{"compound": "CoNiP2", "space_group": "P4/mmm", "method": "AM05", "ΔE_f [eV per atom]": -0.20}
{"compound": "ScYO3", "space_group": "P3m1", "system": "at p = 10 GPa", "method": "SevenNet-0 (machine-learned potential)", "remark": "without LO-TO splitting", "highest phonon wavenumber at q = 0 (without LO–TO splitting) [cm^-1]": 592}
{"compound": "Ni5BiO8", "space_group": "R-3m", "method": "PBE+U", "ΔE_f [eV per atom]": -1.18}
{"compound": "InGaAl2O6", "space_group": "R3", "system": "-2.4% uniaxial strain along [0001]", "method": "GGA-PBEsol", "mean transverse normal strain [%]": 0.489}
{"compound": "GeHfO3", "space_group": "Amm2", "system": "using the GeTiO3 cell parameters", "method": "HSE03", "theoretical bandgap energy [eV]": 3.22}
{"compound": "β-CoAl", "method": "EAM (force field)", "polycrystalline longitudinal sound velocity [km/s]": 5.613, "isotropic aggregate V_S [km/s]": 2.358, "elastic-constant Debye temperature T_D [K]": 337.0, "lab value": "Debye temperature 630 K (calorimetric, adiabatic low-temperature calorimetry)"}
{"compound": "ZrTiS6", "system": "sheet, +3% biaxial strain in its plane", "method": "HSE", "theoretical E_g (direct) [eV]": 1.642}
{"compound": "CsCuO2", "space_group": "Cmcm", "method": "GGA-PBEsol", "cell volume per atom [Å³/atom]": 21.5, "lab value": "volume 21.59 Å³/atom (diffraction)"}
{"compound": "CdZnSn2Sb4", "space_group": "I-4", "method": "GGA-PBE", "remark": "without LO-TO splitting", "highest phonon wavenumber at q = 0 (without LO–TO splitting) [cm^-1]": 174}
{"compound": "In5AlAs6", "space_group": "Cm", "system": "ε_[100] = -1.5%, uniaxial", "method": "r²SCAN", "longest In–X distance (X = first-shell neighbor) [Å]": 2.676, "mean transverse normal strain [%]": 0.385}
{"compound": "HfTiVN3", "space_group": "I4mm", "method": "PET-OMat-S (machine-learned potential)", "isotropic shear modulus μ (Hill approximation) [GPa]": 135.8, "E_Hill [GPa]": 344.7, "stiffness matrix element C11 [GPa]": 461.2, "stiffness matrix element C12 [GPa]": 206.1, "stiffness matrix element C13 [GPa]": 108.6, "stiffness matrix element C33 [GPa]": 473.2}
{"compound": "Pb2AlNbO6", "space_group": "P4/mmm", "system": "+2% (001) biaxial strain", "method": "GW (G₀W₀@PBE)", "theoretical bandgap energy [eV]": 2.07}